Simulation summary

We ran r2SCAN+rVV10 on BaAg2S2 in #164 and found that its cell volume per atom is 24 A^3/atom. In experiments on it, the volume is 23.97 Å³/atom (diffraction).
When the (10-10) surface of Ba4Pt3Au in P-3m1 is calculated with r2SCAN, the work function is 2.0 eV.
When LiZnAlF6 in P2 is calculated with r2SCAN, the ρ_calc is 3.97 g/cc, the formation energy ΔEcp relative to the most competing phases is 31 meV per atom and the cohesive energy is 4.59 eV atom⁻¹.
When La/3-plane ZnS/GaP(110) with H at the La/ZnS interface is calculated with our DFT code (LDA), the n-type SBH is 0.872 eV, the log₁₀ of the areal density of midgap states is 13.00 per eV and cm² and the separation work is 1.54 J m⁻².
We ran PBE on WPt in P4/mmm and found that its cell volume per atom is 16 A^3/atom.
We ran HSE06 on ZrNBr in Pmmn and found that its calculated band gap is 2.9 eV.
When ThCr2Si2-type BaCo2As2 (NM calculation) is calculated with r2SCAN, the formation energy from the elements is -0.6 eV atom⁻¹.
We ran HSE06 defect energies in mass action on 4H-SiC grown at T = 2200 °C with anion share 1 and doped with Al to 10^20.1 cm^-3 and found that its log₁₀ of the hole density in cm⁻³ is 19.06 and its μ − μ_sat is -0.189 eV.
We ran HSE06 on In2Ge3Te3O18 in P321 and found that its ρ_calc is 6.04 g/cc.
When Ir3Ga2Sn2 in #139 is calculated with r2SCAN, the modulus of rigidity is 44 GPa and the Young's modulus is 117 GPa.
When ordered Mg0.5Cd0.5Te in #160 is calculated with HSE06, the calculated band gap is 2.2 eV.
We ran our DFT code (r2SCAN) on MoS2 (dopant: Nb, doping density: 10^19.78/cm³, growth: 400 °C at anion share 0) (remark: an upper limit) and found that its log10(compensating charge concentration [cm^-3]) is 12.
We ran HSE06+D3 on SnS2Br2 in #14 and found that its calculated smallest direct band-gap energy Eg,dir is 2.60 eV, its ρ_calc is 4.48 g/cc and its formation energy ΔEcp relative to the most competing phases is 68 meV per atom.
When Sc2ZrNbN4 in #123 is calculated with r2SCAN, the modulus of rigidity is 176 GPa and the Young's modulus is 430 GPa.
When ThZnPN in #166 is calculated with r2SCAN, the net magnetic moment μ is 0.0 μB/atom.
When Ni4AuIn in #216 is calculated with PBE, the cell volume per atom is 14 A^3/atom.
When Ba3Nd8HgPd4O20 in #87 is calculated with r2SCAN, the ρ_calc is 7.75 g/cc and the formation energy ΔEcp relative to the most competing phases is 34 meV per atom.
When the (20-1) surface plane of WSiAs in #12 is calculated with r2SCAN+rVV10, the surface energy γ is 1.4 J m⁻².
When CsTl2InCl4 in #107 is calculated with r2SCAN+rVV10, the ρ_calc is 5.54 g/cc, the formation energy ΔEcp relative to the most competing phases is 46 meV per atom and the cohesive energy is 3.09 eV atom⁻¹.
We ran r2SCAN+rVV10 on Ba2Cu2ThTe5 in #8 and found that its cell volume per atom is 30 A^3/atom.
We ran r2SCAN+rVV10 on Rb3LuBr6 in #14 and found that its net magnetic moment μ is 0.0 μB/atom.
We ran VASP (PBEsol with hybrid band edges) on nitrogen-doped Cu2O with a dopant concentration of 10^17.6 cm⁻³, annealed at 300 °C after growth at 300 °C, an anion share of 1 and a hydrogen partial pressure of 10^0 bar (remark: hydrogen from H2 or its compound with the anion, whichever gives it the lower chemical potential) and found that its log₁₀ of the hole density in cm⁻³ is 16.86, its log10(compensating charge concentration [cm^-3]) is 17.3 and its μ − μ_sat is 1.13 eV.
We ran HSE06, with the vacuum from r2SCAN+rVV10 on the (01-15) surface plane of alpha-GeTe and found that its ionization energy (HSE06) is 4.71 eV and its E_vac − EC (HSE06) is 3.93 eV. In experiments on GeTe (R3m), the electron affinity is 4.2 eV (2e+20 carriers per cm³, from Al-Al2O3-GeTe junction, tunnelling).
When ThNF in #166 is calculated with r2SCAN, the high-frequency dielectric constant ε∞ (r2SCAN) is 4.93.